We ran HSE06 on the point defect Sn_Ge (site 2 of 2) in Co2Ge3O8 in C2/m (site fraction 1/6) and found that its computed maximum bandgap in the neighbourhood of the Fermi energy is 3.418 eV, its computed occupied-unoccupied gap is 3.418 eV, its total spin moment per cell is 12 Bohr magnetons and its largest local magnetic moment (spin contribution) is 2.729 Bohr magnetons.
We ran HSE06 on TaNbO5 in C2/m and found that its computed maximum bandgap in the neighbourhood of the Fermi energy is 3.152 eV and its computed occupied-unoccupied gap is 3.152 eV.
When Se substituting for Te in TeO3 in R-3c (1 in 8) is calculated with QSGW, the computed maximum bandgap in the neighbourhood of the Fermi energy is 3.909 eV and the computed occupied-unoccupied gap is 3.909 eV. In the lab, undoped TeO3 (VF3-type rhombohedral (phase I, beta-TeO3), R-3c) shows a band gap of 3.25 eV (powder).
When Cu2In2S3Te in C2 is calculated with evGW0@r2SCAN, the computed maximum bandgap in the neighbourhood of the Fermi energy is 0.287 eV and the computed occupied-unoccupied gap is 0.287 eV.
When Al2NP in Pmc21 is calculated with HSE06, the computed maximum bandgap in the neighbourhood of the Fermi energy is 1.361 eV and the computed occupied-unoccupied gap is 1.361 eV.
When ZrI4 in C2/c is calculated with HISS, the computed maximum bandgap in the neighbourhood of the Fermi energy is 2.939 eV and the computed occupied-unoccupied gap is 2.939 eV.
When vanadium substituting for tellurium (site 1 of 3) in alpha-As2Te3 (5.56% V-doped) is calculated with r2SCANh (remark: doubtful: the k-mesh, or the interpolation on it, may be too coarse), the computed maximum bandgap in the neighbourhood of the Fermi energy is 0.394 eV and the computed occupied-unoccupied gap is 0.394 eV. In experiments on undoped As2Te3 (C2/m), the band gap is 0.43 eV.
We ran HSE06 on Cu4Zn2Sn2SeS7 in P1 (closely spaced dopants) and found that its computed maximum bandgap in the neighbourhood of the Fermi energy is 1.255 eV and its computed occupied-unoccupied gap is 1.255 eV.
When the point defect Cl_S in CuAlSSe in I212121 (site fraction 1/8) is calculated with r2SCAN (remark: doubtful), the computed maximum bandgap in the neighbourhood of the Fermi energy is 1.755 eV.
We ran mBJ on wurtzite-derived ZnSiN2 and found that its computed maximum bandgap in the neighbourhood of the Fermi energy is 4.461 eV and its computed occupied-unoccupied gap is 4.461 eV.
When the neutral point defect Mn_Sn in ZnMn2SnO6 in R3 (40-atom supercell) is calculated with HSE06 (remark: doubtful), the computed maximum bandgap in the neighbourhood of the Fermi energy is 1.318 eV.
We ran HSE06 on the neutral point defect V_Zn in Zn4SSe3 in P-43m (32-atom supercell) and found that its computed maximum bandgap in the neighbourhood of the Fermi energy is 2.493 eV and its computed occupied-unoccupied gap is 0.000 eV.
When the neutral point defect Si_Zn (4-fold site) in MgZn3Si2O8 in Imm2 (28-atom supercell) is calculated with HSE06, the computed maximum bandgap in the neighbourhood of the Fermi energy is 1.921 eV and the computed occupied-unoccupied gap is 1.918 eV.
We ran HSE06 on the point defect O_S in Cs3RbS2 in P-4m2 (site fraction 1/16) and found that its computed maximum bandgap in the neighbourhood of the Fermi energy is 2.551 eV and its computed occupied-unoccupied gap is 2.551 eV.
When LuVO4 in C2/c is calculated with HLE17, the computed maximum bandgap in the neighbourhood of the Fermi energy is 2.776 eV and the computed occupied-unoccupied gap is 2.776 eV. Experimentally, LuVO4 (I41/amd) has a band gap of 3.79 eV (normal-incidence reflectance maximum).
We ran HSE06 on Rb3KAg2Sb2 in Pm and found that its computed maximum bandgap in the neighbourhood of the Fermi energy is 1.722 eV and its computed occupied-unoccupied gap is 1.722 eV.
We ran PBEsol on the point defect Ba_Rb in Rb2K2CdP2 in R-3m (site fraction 1/8) (remark: doubtful: the cells may be in different spin or electronic states, so their differences needn't come from the stated change) and found that its computed maximum bandgap in the neighbourhood of the Fermi energy is 0.583 eV.
When GeC in P2/m is calculated with HSE12s, the computed maximum bandgap in the neighbourhood of the Fermi energy is 0.212 eV and the computed occupied-unoccupied gap is 0.212 eV.
We ran mBEEF on In7AlP8 in Fmm2 and found that its computed maximum bandgap in the neighbourhood of the Fermi energy is 1.449 eV and its computed occupied-unoccupied gap is 1.449 eV.
We ran HSE06+D3(BJ) on In7GaSe6S2 in Pm and found that its computed maximum bandgap in the neighbourhood of the Fermi energy is 1.358 eV and its computed occupied-unoccupied gap is 1.358 eV.
We ran HSE06 on Cr substituting for Sn in La2Sn2O7 in Fd-3m (1 in 8) and found that its computed maximum bandgap in the neighbourhood of the Fermi energy is 2.681 eV, its computed occupied-unoccupied gap is 2.681 eV, its total spin moment per cell is 2 Bohr magnetons and its largest local magnetic moment (spin contribution) is 1.857 Bohr magnetons. Experimentally, undoped La2Sn2O7 (pyrochlore, Fd-3m) has a band gap of 4.5 eV.
We ran DD-r2SCANH on SnSi5N8 in Pm and found that its computed maximum bandgap in the neighbourhood of the Fermi energy is 5.468 eV and its computed occupied-unoccupied gap is 5.468 eV.
We ran r2SCAN on InAsO4 in Cmcm and found that its computed maximum bandgap in the neighbourhood of the Fermi energy is 2.322 eV and its computed occupied-unoccupied gap is 2.322 eV.
We ran HSE06 on the point defect S_B (7-fold site) in α-B in R-3m (site fraction 1/48) and found that its computed maximum bandgap in the neighbourhood of the Fermi energy is 1.629 eV and its computed occupied-unoccupied gap is 0.000 eV. Experimentally, undoped B (phase not stated) has a band gap of 1.5 eV (0 K).
We ran HSE06+D3(BJ) on the neutral point defect V_Ti in TiAl2Cl8 in C2/c (44-atom supercell) (remark: doubtful) and found that its computed maximum bandgap in the neighbourhood of the Fermi energy is 2.001 eV.
We ran HSE06 on the neutral point defect Ga_Sc in ScGaAlN3 in Cmc21 (24-atom supercell) and found that its computed maximum bandgap in the neighbourhood of the Fermi energy is 3.954 eV and its computed occupied-unoccupied gap is 3.954 eV.
When Hf substituting for Nb (4-fold site) in NaNb3O8 in Pmmn (1 in 12) is calculated with HISS, the computed maximum bandgap in the neighbourhood of the Fermi energy is 2.338 eV, the computed occupied-unoccupied gap is 2.260 eV, the total spin moment per cell is 1 Bohr magnetons and the largest local magnetic moment (spin contribution) is 0.479 Bohr magnetons.
When the neutral point defect V_Se (site 1 of 2) in K2Cu3Se4O12 in P-1 (42-atom supercell) is calculated with HSE06 (remark: doubtful), the computed maximum bandgap in the neighbourhood of the Fermi energy is 2.039 eV.
We ran LDA on Sb substituting for Hg in Hg2Zn5Se7 in Imm2 (1 in 4) and found that its computed maximum bandgap in the neighbourhood of the Fermi energy is 0.502 eV and its computed occupied-unoccupied gap is 0.000 eV.
When the neutral point defect V_Mg in MgHg3Te4 in Pmn21 (32-atom supercell) is calculated with HSE06, the computed maximum bandgap in the neighbourhood of the Fermi energy is 0.715 eV.
When the point defect Si_In in spinel CuInSnS4 in Imma (site fraction 1/4) is calculated with HSE06, the computed maximum bandgap in the neighbourhood of the Fermi energy is 1.147 eV and the computed occupied-unoccupied gap is 0.000 eV. When undoped CuInSnS4 (alloy, Fd-3m) is measured, the band gap is 1.58 eV (80 K, photoluminescence).
We ran HSE06+D3(BJ) on the point defect F_O (next to 1 Mg and 3 Sn) in Mg3Sn2ZnO6 in Pm (site fraction 1/24) and found that its computed maximum bandgap in the neighbourhood of the Fermi energy is 1.698 eV and its computed occupied-unoccupied gap is 0.000 eV.